PBEsol predicts that Ba6HfO8 (space group Fm-3m) has a volume per atom of 20.2 Å3/atom.
PBEsol+D3(BJ) predicts that orthorhombic ordered MgS$_{0.5}$Se$_{0.25}$Te$_{0.25}$ (space group Amm2, orthorhombic) has a volume per atom of 25.6 Å3/atom.
r2SCAN gives orthorhombic HfRhNiCu (space group Pmmm, orthorhombic) (-1.6% biaxial strain in the (001) plane) a volume per atom of 13.6 Å3/atom.
MS-PBEl gives hexagonal WZrC$_2$ (space group P$\bar{6}$, hexagonal) a volume per atom of 12.2 Å3/atom.
LDA predicts that A15 V$_3$Sb (space group Pm$\bar{3}$n, cubic) has a volume per atom of 14.1 Å3/atom. Measurements on it find a volume of 14.71 Å³/atom (diffraction).
HSE06 predicts that tetragonal TaRu$_2$Pt (space group I$\bar{4}$m2, tetragonal) has a volume per atom of 14.6 Å3/atom.
HSE06 predicts that monoclinic CdMgZnSSe$_2$ (space group Cc, monoclinic) has a volume per atom of 24.9 Å3/atom.
SCAN+rVV10 predicts that hexagonal SnReS$_2$Se$_2$ (space group P$\bar{6}$m2, hexagonal) has a volume per atom of 21.6 Å3/atom.
LDA gives tetragonal La$_2$PSe (space group P4/mmm, tetragonal) a volume per atom of 26.6 Å3/atom.
r2SCAN predicts that Au3In (space group Pmmn) (-1.5% biaxial strain in the (001) plane) has a volume per atom of 18.2 Å3/atom. Experimentally, unstrained Au3In (Pmmn) has a volume of 17.98 Å³/atom (diffraction).
PET-OMat-S (machine-learned potential) gives orthorhombic Na$_3$InP$_2$ (space group Ibam, orthorhombic) a volume per atom of 25.6 Å3/atom. Measurements on Na3InP2 (P21/c) find a volume of 22.15 Å³/atom (diffraction).
r2SCAN+rVV10 gives WSnO4 (space group P213) a volume per atom of 15.7 Å3/atom. When WSnO4 (Pnna) is measured, the volume is 13.65 Å³/atom (diffraction).
HSE06 predicts that tetragonal Mg$_4$AsSe$_2$Cl (space group I4/mmm, tetragonal) has a volume per atom of 20.7 Å3/atom.
PBEsol predicts that monoclinic ordered In$_{0.5}$Ga$_{0.5}$As$_{0.25}$Sb$_{0.25}$P$_{0.5}$ (space group Pm, monoclinic) (at 1 GPa) has a volume per atom of 24.9 Å3/atom.
PBEsol gives tetragonal Rh$_2$GaB$_2$ (space group I4/mmm, tetragonal) a volume per atom of 10.9 Å3/atom.
HSEsol gives Mg3HfPd4 (space group P4/mmm) a volume per atom of 16.2 Å3/atom.